Q: What does HSE06 give for CaTi2O5 (#59)?
A: The HSE06 minimum same-k energy spacing from the lowest conduction band to the next near the conduction band minimum (up to 5 eV) is 0.41 eV.

Q: What does r2SCAN+rVV10 give for orthorhombic CaZrO3?
A: The elongation of the crystal's equilibrium form is 1.034, the flatness of the equilibrium crystal shape is 1.01, the relative area of the most exposed facet family in the Wulff construction is 42 %, the weighted surface energy γ̄ (Wulff shape) is 1.55 J m-2, the formation energy of a 5-nanometer particle is -3.493 eV per atom and the sphericity Ψ of the equilibrium particle shape is 0.94.

Task: estimate the r2SCAN+rVV10 result for Au(SeO3)Cl (#2).
Answer: density ρ 5.67 g/cc, energy above the convex hull of competing phases -20 meV per atom and cohesive energy of the solid 3.30 eV per atom

Q: What does r²SCAN give for F_i in fluorite-type CoSi2?
A: The ΔV on adding one F atom is 14.8 Å³ and the change in total magnetization of the cell upon insertion of one F atom is 0.00 μB.

Task: estimate the r²SCAN result for V_Zn⁰ in Ca2HgZnS4 (#121) (Zn-rich limit).
Answer: formation energy E_f 3.9 eV

Q: What does HSE06 give for Mg2SnS4 (#62)?
A: The calculated minimum direct band gap is 3.25 eV.
Experimentally, it has a band gap of 2.05 eV (orthorhombic, approximate).

Q: What does an optimally tuned hybrid (PBE-based) give for Ba2(O2)F2 (#12)?
A: The tuned short-range Fock exchange fraction α is 33.7 % and the Wannier function spread (tuning orbital) is 1.98 Å².

Q: What does HSE06 give for MnTi3Se6 (#148)?
A: The calculated bandgap is 0.5 eV.

Task: estimate the r2SCAN+rVV10 result for Zn2Si2SbAs3 (#5).
Answer: magnetic moment 0.0 μ_B/atom

Q: What does the study of adsorption in HSE06 (starting from r2SCAN's structures) give for the (010) surface of LaYO2(O2) (Cm)?
A: The HSE06 adsorption energy of F is -0.04 eV.

Task: estimate the r2SCANh result for Ca8Ta11VO38 (#3) (without spin polarization).
Answer: atomic volume 14 Å³/atom

Task: estimate the r2SCAN+rVV10 result for B1 MgS.
Answer: density ρ 2.68 g/cc, energy above the convex hull of competing phases -846 meV per atom and cohesive energy of the solid 4.15 eV per atom
Measurements on it find a density of 2.68 g/cm³ (cubic, theoretical density) and a cohesive energy of 739 kJ/mol (heats of formation).

Q: What does r2SCAN+rVV10 give for Zr3Tc2Ag (P4/mmm)?
A: The bulk modulus B0 is 147 GPa.

Q: What does r²SCAN give for BaBi4O9 (#36)?
A: The magnetic moment is 0.0 μ_B/atom.

Q: What does HSE06 give for AcN (P63mc)?
A: The calculated minimum direct band gap is 1.57 eV and the calculated band gap including spin-orbit coupling is 0.84 eV.

Q: What does an optimally tuned hybrid with spin-orbit coupling give for Cs2SnSe3 (#12)?
A: The calculated bandgap is 3.7 eV.

Task: estimate the r²SCAN result for CrZr7O16 (P1).
Answer: density ρ 5.65 g/cc, energy above the convex hull of competing phases 49 meV per atom and cohesive energy of the solid 7.20 eV per atom

Q: What does r²SCAN give for PbAl2O4 (Ama2)?
A: The atomic volume is 14 Å³/atom.
Measurements on it find a volume of 14.14 Å³/atom (diffraction).

Q: What does r²SCAN give for Co3Al3Si4 (#229)?
A: The formation energy per atom is -0.3 eV per atom.

Task: estimate the learned potential, on a structure that it relaxed and DFT didn't result for the (11-2) surface of Pd13Si2 (P-1) (slab: large).
Answer: hydrogen adsorption energy predicted by a machine-learning interatomic potential on a structure optimised by the potential rather than by DFT -0.65 eV, oxygen adsorption energy predicted by a machine-learning interatomic potential on a structure optimised by the potential rather than by DFT 0.58 eV and ΔE_H* − ΔE_O* (ML potential, geometry relaxed by the same potential and not by DFT) -1.23 eV

Task: estimate the HSE06 result for SnICl (#62).
Answer: calculated minimum direct band gap 3.15 eV and calculated band gap including spin-orbit coupling 2.97 eV

Task: estimate the HSE06+D3 result for ZnInAlTe4 (#82).
Answer: formation energy per atom -0.5 eV per atom

Q: What does r²SCAN give for a dilute Cd impurity in Co25Ni4 (#217)?
A: The solution energy of Cd is 0.41 eV, the enthalpy of dissolution per Cd atom at saturation is 0.41 eV and the change in supercell volume due to one Cd atom is 7.0 Å³.

Task: estimate the r²SCAN result for the (021) surface of Ba2Au3Pb5 (Ibam).
Answer: surface energy 0.5 J m-2